Computed values

PET-OMat-S (machine-learned potential) gives GeSi7 (space group P-4m2) (+1.5% biaxial strain in the (001) plane) an average volume per atom of 21.2 Å^3/atom.
HSE06 gives orthorhombic Zn6Pd3Ti2Zr (space group Imm2) an average volume per atom of 15.2 Å^3/atom.
SevenNet-0 (machine-learned potential) gives cubic BiNiHf (space group F-43m) an average volume per atom of 20.3 Å^3/atom.
LAK predicts that orthorhombic MoW (space group Cmmm) has an average volume per atom of 16.3 Å^3/atom.
HSE06 gives SrZnO2 (space group R-3m) (+1.2% biaxial strain in the (0001) plane) an average volume per atom of 19.4 Å^3/atom. In the lab, unstrained SrZnO2 (Pnma) shows a volume of 13.90 Å³/atom (diffraction).
r2SCAN predicts that orthorhombic Mo3Ta (space group Immm) has an average volume per atom of 16.1 Å^3/atom.
PBEsol predicts that rhombohedral ZnMgO2 (space group R3m) (+1.2% biaxial strain parallel to (10-10)) has an average volume per atom of 12.0 Å^3/atom.
r2SCAN predicts that tetragonal Ga3In2Sb5 (space group I-4m2) has an average volume per atom of 31.3 Å^3/atom.
r2SCAN predicts that rock-salt quicklime (space group Fm-3m) has an average volume per atom of 13.8 Å^3/atom. In the lab, it shows a volume of 13.97 Å³/atom (293 K, diffraction).
PBEsol predicts that orthorhombic Pb3Sn2Si3 (space group Cmm2) has an average volume per atom of 30.6 Å^3/atom.
HSE06 predicts that Ti2Se (space group P4/nmm) has an average volume per atom of 18.8 Å^3/atom. Experiment gives Ti2Se (Pnnm) a volume of 16.46 Å³/atom (diffraction).
TM gives tetragonal Ge2W (space group I4/mmm) (remark: doubtful: the cell isn't fully relaxed) an average volume per atom of 14.9 Å^3/atom.
r2SCAN gives In2Al2N3As (space group R3m) an average volume per atom of 15.8 Å^3/atom.
LDA predicts that Ga2Al2BSb5 (space group R3m) has an average volume per atom of 26.2 Å^3/atom.
PBEsol gives cubic barium disilicide an average volume per atom of 24.6 Å^3/atom. In the lab, BaSi2 (P-3m1) shows a volume of 25.20 Å³/atom (diffraction).
PET-OMat-S+D3(BJ) (machine-learned potential) gives monoclinic Cd2Ge2P3Sb (space group C2) an average volume per atom of 24.2 Å^3/atom.